orthorhombic Al3BP3As [Pmm2, #25], (001) plane strained biaxially by +0.75% | r2SCAN | calculated lowest direct band-gap energy E_dir: 1.090 eV
Ta7Mo [P4/mmm] | PET-OMat-S (machine-learned potential) | heat of formation: -0.03 eV/atom
trigonal ordered Ga0.875Al0.125S [P3m1, #156], ε_[11-20] = -1%, uniaxial | PET-MAD-S 1.6+D3(BJ) (machine-learned potential) | lowest zone-center optical phonon frequency (negative if imaginary): 14.36 cm-1
tetragonal TaZn [P4/mmm, #123] | r²SCAN+SOC (remark: doubtful) | Drude plasma frequency for light polarized along c: 3.684 eV
Al2Ni3As [R-3m], on the lattice of Mg2Ni3As | mBEEF | calculated electronic band gap: 0.00 eV
tetragonal Mg5Sc3 [I4/mmm, #139] | PET-OMAD-S (machine-learned potential) | heat of formation: -0.02 eV/atom
monoclinic ScInW2N6 [Pm, #6] | LDA | calculated lowest direct band-gap energy E_dir: 1.380 eV
ilmenite-type CuVO3 [R-3, #148] | r2SCAN | atomic volume: 9.9 Å3/atom
monoclinic ScGa5N6 [Cm, #8] | TM (remark: doubtful: the cell isn't fully relaxed) | atomic volume: 11.9 Å3/atom
KCs2BP2 [I4/mmm] | r2SCAN | lowest zone-center optical phonon frequency (negative if imaginary): -58.84 cm-1
wurtzite aluminum phosphide [P63mc, #186], (0001) plane strained biaxially by +1% | r2SCAN | elastic strain energy: 2.590 meV atom⁻¹ | average in-plane normal stress (+ tensile, − compressive): 2.007 GPa
TlSe-type indium monotelluride | HISS | atomic volume: 32.9 Å3/atom; vs observed: InTe (Fm-3m): volume = 29.22 Å³/atom (diffraction)
trigonal Mg3Cd3Se5Te [P3m1, #156] | PET-OMAD-S (machine-learned potential) | heat of formation: -0.85 eV/atom
BaLa2InN [P4/mmm] | PET-OMat-S (machine-learned potential) | atomic volume: 29.7 Å3/atom
trigonal SrAg2Se2 [P-3m1, #164] | r2SCAN | m_e*: 0.14 m₀
hexagonal LaZrB4 [P6/mmm, #191] | LDA | C33: 408.3 GPa | C44: 180.8 GPa | ν (Hill average): 0.146 | isotropic aggregate V_P: 8.010 km s⁻¹ | transverse acoustic velocity v_T in polycrystalline form: 5.157 km s⁻¹ | elastic Debye temperature θ_D: 749.2 K